First-principles data

| Crystal | Symmetry | Case | expt. | Functional | Remark | Result |
|---|---|---|---|---|---|---|
| orthorhombic LuO(OH) | No. 62 | - | - | r2SCAN+D4 | - | density ρ 8.42 g cm⁻³; decomposition energy ΔE_d (compound minus competing phases) -23 meV atom⁻¹ |
| tetragonal CsCoFeO4 | No. 82 | - | - | r2SCAN+rVV10 | - | total magnetic moment per atom 1.43 μB/atom |
| cubic K2LiRhCl6 | No. 225 | - | - | r2SCAN+rVV10 | - | mean atomic volume 22.8 Å³/atom |
| monoclinic LiZn2AlS4 | No. 7 | - | - | r2SCAN | - | E_form -1.22 eV per atom |
| tetragonal YTiGe | No. 129 | - | volume 20.85 Å³/atom (diffraction) | PBE | - | mean atomic volume 21.1 Å³/atom |
| cubic BaNi3Sb3 | No. 200 | - | - | r2SCAN | - | total magnetic moment per atom 0.00 μB/atom |
| K2PtZn | P-3m1 | - | - | r2SCAN+rVV10 | - | mean atomic volume 31.4 Å³/atom |
| hexagonal Ca5Rh9B2Bi2 | No. 187 | - | - | r2SCAN | - | total magnetic moment per atom 0.00 μB/atom |
| monoclinic La2MnGaO6 | No. 14 | - | - | r2SCAN+rVV10 | - | total magnetic moment per atom 0.00 μB/atom |
| Ca5Te3O14 | Cmce | - | - | DD-r2SCANH with spin-orbit coupling | - | DD-r²SCANH direct–fundamental gap difference E_g,dir − E_g 0.12 eV |
| rhombohedral NaGa2H7 | No. 148 | - | - | r2SCAN | - | E_form -0.04 eV per atom |
| orthorhombic Mn4O3 | No. 23 | - | - | r2SCAN | - | E_form -1.58 eV per atom |
| rhombohedral Fe4AlCr3O12 | No. 155 | - | - | r2SCAN+U | - | calculated band gap E_g 2.18 eV |
| Hf2Cr3Fe | R-3m | no spin | - | PBE | - | E_form -0.13 eV per atom |
| cubic Na3VTe4 | No. 215 | - | - | PBE | - | density ρ 2.39 g cm⁻³; decomposition energy ΔE_d (compound minus competing phases) 97 meV atom⁻¹; cohesive energy 2.84 eV per atom |
| cubic Cs2AgMnCl6 | No. 225 | - | - | r2SCAN+rVV10 | - | density ρ 4.08 g cm⁻³; cohesive energy 3.36 eV per atom; Fermi-level density of states 0.128 per eV per atom |
| NaAg2PS4 | I-42m | - | - | r2SCAN | - | total magnetic moment per atom 0.00 μB/atom |
| LiMn2AsO6 | R3 | - | - | r2SCAN+U | - | maximum local moment m_max 4.13 μB; saturation magnetization 0.00 T; energy advantage of parallel spin alignment over the best alternative arrangement -1 meV per magnetic atom |
| WC-type CrC | No. 187 | spin polarization neglected | - | PBE | - | shear elastic modulus 245 GPa; elastic modulus (E) 595 GPa |
| triclinic ReTe2Cl12 | No. 2 | - | - | r2SCAN+rVV10 | - | E_form -0.85 eV per atom |
| hexagonal Ca6Pt3Sn | No. 186 | - | - | PBE | - | density ρ 5.96 g cm⁻³; cohesive energy 3.87 eV per atom; Fermi-level density of states 0.49 per eV per atom |
| orthorhombic RbKCoO3 | No. 39 | - | - | r2SCAN+U | - | density ρ 3.36 g cm⁻³; decomposition energy ΔE_d (compound minus competing phases) 32 meV atom⁻¹ |
| Ti6Mn7H2 | C2/m | - | - | r2SCAN | - | maximum local moment m_max 3.00 μB; saturation magnetization 0.32 T; absolute value of the spin polarization at E_F 6 % |
| cubic ScNi3B | No. 221 | - | - | r2SCAN | - | shear elastic modulus 38 GPa; elastic modulus (E) 107 GPa |
| monoclinic BiHgO2Br | No. 15 | temperature: 300, doping: 18 | - | a relaxation time of 10 fs in r2SCAN with spin-orbit coupling | - | n-type PF_max (300 K, τ = 10 fs) 3.1 μW/(cm K²); (S²σ)_max for hole doping (CRTA, τ = 10 fs, T = 300 K) 12.1 μW/(cm K²) |
| orthorhombic Cs2LiYBi2 | No. 26 | - | - | r2SCAN+rVV10 | - | total magnetic moment per atom 0.00 μB/atom |
| rhombohedral Rb3LaBr6 | No. 146 | - | - | r2SCAN0 | - | total magnetic moment per atom 0.00 μB/atom |
| matlockite-type NdOCl | - | - | - | PBE | 4f moments left out | total magnetic moment per atom 0.00 μB/atom |
| rhombohedral Ba2AcSbO6 | No. 148 | - | - | HSE06 | - | total magnetic moment per atom 0.00 μB/atom |
| rhombohedral K3MoO3 | No. 148 | - | - | r2SCAN | - | total magnetic moment per atom 0.00 μB/atom |
| triclinic Hf2NiIrH2 | No. 2 | - | - | r2SCAN | - | total magnetic moment per atom 0.00 μB/atom |
| tetragonal Sc2Bi | No. 129 | - | - | r2SCAN+rVV10 | - | density ρ 6.82 g cm⁻³; decomposition energy ΔE_d (compound minus competing phases) -28 meV atom⁻¹; cohesive energy 4.34 eV per atom; Fermi-level density of states 0.63 per eV per atom |